| crystal | space group | case | experimental value | method | remark | result |
|---|---|---|---|---|---|---|
| InSr | R3̄m | CuPt-type before relaxation | - | MS1 | - | volume 36.9 Å³ per atom |
| ScOI | Pmmn | - | - | r2SCAN+D3(BJ) | - | volume 23.1 Å³ per atom |
| Al₆Te₂Se₃S | P3m1 | (0001) biaxial strain, ε = -1% | - | HSEsol | - | calculated smallest direct gap 2.180 eV; hole mass (harmonic mean over directions) 0.311 m_e |
| PbMoF6 | R-3 | - | - | GAM | - | formation energy -2.49 eV per atom |
| C4F6 | R-3m | +3% biaxial strain in the (0001) plane, other dimensions held | - | HSE06+D3 | - | mean distance to the nearest neighbour 1.312 Å; shortest distance from F to its first shell of neighbours 1.342 Å; longest distance from F to its first shell of neighbours 1.342 Å |
| CdLiKO₂ | C2/m | - | - | HSE06 | - | volume 15.4 Å³ per atom |
| MnAl | Pm-3m | +0.5% biaxial strain in the (110) plane | unstrained MnAl (τ (L1_0), P4/mmm): density 5.2 g/cm³ | r²SCAN | - | density 4.871 g/cm³; mean distance to the nearest neighbour 2.621 Å; shortest distance from Mn to its first shell of neighbours 2.621 Å; longest distance from Mn to its first shell of neighbours 2.634 Å; strain normal to the (110) plane -0.202 % |
| BiRb₂CsO₄ | I4̄2m | - | - | optB88-vdW | doubtful | hole mass (harmonic mean over directions) 3.681 m_e |
| Pu₅Si₃ | I4/mcm | - | - | LDA (VWN) | - | magnetic moment 3.38 μB per atom |
| Ti3C2Si | P63/mmc | at 6 GPa | - | mTASK | - | density of states within about 0.4 eV of the Fermi level 0.270 states/eV per atom |
| MgHg₃CdSe₅ | Imm2 | - | - | r²SCAN | - | calculated band gap 0.28 eV |
| PbSnO2Br2 | P4mm | - | - | r2SCAN+rVV10 | - | formation energy -1.22 eV per atom |
| Hg₃CdBe₃S₇ | R3m | [0001] axis strained uniaxially by +1% | - | PBEsol | - | volume 20.2 Å³ per atom |
| ordered Cd₀.₅Zn₀.₅Te | Pm | - | - | HSE06 | - | calculated smallest direct gap 1.768 eV |
| Ba₂GeS₃ | C2/c | - | - | SOGGA | - | onset of strong absorption (10 per μm) 2.682 eV; reflectance at 589 nm 26.42 %; refractive index at 589 nm 3.115; extinction coefficient at 589 nm 0.000; extinction coefficient at 193 nm 1.627 |
| ordered Hg₀.₂Mg₀.₈S | I4̄ | under uniaxial strain of +4.5% in the [110] direction, other dimensions fixed | - | r²SCAN | - | electron effective mass 0.31 electron masses |
| AgCa₂LiCl₆ | R3 | - | - | HSE06 | - | electron effective mass 0.48 electron masses |
| Al₂Ga₃P₄Sb | Imm2 | (001) biaxial strain, ε = +1.5% | - | PET-OMAD-S (machine-learned potential) | - | volume 22.1 Å³ per atom |
| Al₃In₄N₄Sb₃ | R3m | - | - | PBEsol | - | density of states within about 0.4 eV of the Fermi level 0.276 states/eV per atom |
| Ga₄BPAs₄ | Imm2 | (100) biaxial strain, ε = +2% | - | PET-OMAD-S (machine-learned potential) | - | energy relative to the unstrained cell 7.978 meV/atom; mean in-plane stress, positive in tension 3.133 GPa |
| Ni₄Ti₂HfSb₄ | Ama2 | - | - | PBEsol | doubtful | hole mass (harmonic mean over directions) 0.652 m_e |
| VMnCsF₆ | P312 | - | - | PBEsol+DMFT | - | largest lasting moment of a d shell in the paramagnet 4.916 μB; largest instantaneous moment of a d shell 4.924 μB |
| Sn₂P₃O₁₀ | Cm | - | - | r²SCAN | - | volume 13.0 Å³ per atom |
| β-KrF₂ | P4₂/mnm | under 8 GPa pressure | - | HSE06+D3 | - | lowest optical phonon at the zone centre (negative if imaginary) 39.84 cm⁻¹ |
| CuCaAsF | P4/nmm | [100] axis strained uniaxially by +0.5% | - | r2SCAN+D3(BJ) | - | density of states within about 0.2 eV of the Fermi level 0.394 states/eV per atom; energy relative to the unstrained cell 0.219 meV/atom; uniaxial stress, positive in tension 0.284 GPa |
| CuCdCa₂O₄ | Cmmm | - | - | LDA | - | volume 12.2 Å³ per atom |
| GaRe₂C | P6₃/mmc | under 5 GPa pressure | - | r²SCAN | - | density of states within about 0.2 eV of the Fermi level 0.751 states/eV per atom |
| S | R3̄ | under 1.5 GPa pressure | S (R-3) at ambient pressure: volume 23.56 Å³/atom (183 K, diffraction) | PET-OMat-S+D3(BJ) (machine-learned potential) | - | volume 20.3 Å³ per atom |
| TiMoIr4Ag2 | P-4m2 | - | - | SevenNet-0 (machine-learned potential) | - | formation energy -0.09 eV per atom |
| Mo₃Ru₅ | P4/mmm | - | - | PBEsol | doubtful | density of states within about 0.2 eV of the Fermi level 1.123 states/eV per atom |
| Ti₃S₅Se | P3m1 | - | - | HSE06+D3(BJ) | doubtful: it includes the strain energy of another functional's geometry | formation energy -1.35 eV per atom |
| Ag₂Mg₂Sr₃Sb₄ | P3̄m1 | - | - | TASK | - | electron effective mass 0.32 electron masses |